DFT results

r2SCAN predicts that hexagonal Au₅Ba in P6/mmm has a volume per atom of 22 Å³/atom. When it is measured, the volume is 21.23 Å³/atom (diffraction).
EAM (force field) predicts that orthorhombic Ag₂Mo in Immm has a lowest zone-center optical phonon frequency (negative if imaginary) of 86.21 1/cm.
PBE predicts that D022 HfAl3 in I4/mmm has a volume per atom of 17 Å³/atom.
MACE-MPA-0 (machine-learned potential) gives β-tin in I4₁/amd (at a pressure of 2 GPa) a volume per atom of 27 Å³/atom. As measured, Sn (I41/amd) at ambient pressure has a volume of 27.05 Å³/atom (diffraction).